At the r2SCAN+rVV10 level, NiB [Cmcm] shows a mean atomic volume of 8 Å³/atom. In experiments on NiB (Cmcm), the volume is 8.02 Å³/atom (diffraction).
According to r2SCAN meta-GGA, hexagonal FeRu [P63/mmc] has a mean atomic volume of 13 Å³/atom.
At the r2SCAN+rVV10 level, Sn3NbTe5 [P-1] shows a mean atomic volume of 30 Å³/atom.
According to r2SCAN meta-GGA, hexagonal dicobalt boride (Co2B) [P6222] has a mean atomic volume of 9 Å³/atom. Experimentally, Co2B (I4/mcm) has a volume of 8.85 Å³/atom (diffraction).
According to r2SCAN+U, monoclinic Ba2BiGaO5 [P21] has a mean atomic volume of 17 Å³/atom.
According to r2SCAN meta-GGA, Fe2CN [P-42m] has a mean atomic volume of 11 Å³/atom.
At the r2SCAN+rVV10 level, orthorhombic TiRu2P3 [Pmn21] (nonmagnetic calculation) shows a mean atomic volume of 14 Å³/atom.
At the r2SCAN meta-GGA level, tetragonal MnTaN [P4/nmm] shows a mean atomic volume of 12 Å³/atom.
According to r2SCAN meta-GGA, monoclinic Ta3Fe2Si [Pm] has a mean atomic volume of 15 Å³/atom.
At the r2SCAN meta-GGA level, trigonal Ni9Sn [P-3m1] shows a mean atomic volume of 11 Å³/atom.
According to r2SCAN meta-GGA, monoclinic Gd2IrO5 [P21] has a mean atomic volume of 13 Å³/atom.
At the r2SCAN+rVV10 level, orthorhombic Y4FeAs4O [Pmmn] shows a mean atomic volume of 22 Å³/atom.
At the r2SCAN meta-GGA level, rhombohedral samarium orthoferrite (SmFeO3) [R3c] shows a mean atomic volume of 12 Å³/atom. Experimentally, SmFeO3 (Pnma) has a volume of 11.63 Å³/atom (diffraction).
According to r2SCAN+U, monoclinic Ag2NiCl6 [C2/m] has a mean atomic volume of 24 Å³/atom.
At the r2SCAN+rVV10 level, orthorhombic HgNbSe3 [Cmcm] shows a mean atomic volume of 22 Å³/atom.
At the r2SCAN meta-GGA level, orthorhombic Ba2NiAlN3 [Pca21] shows a mean atomic volume of 18 Å³/atom.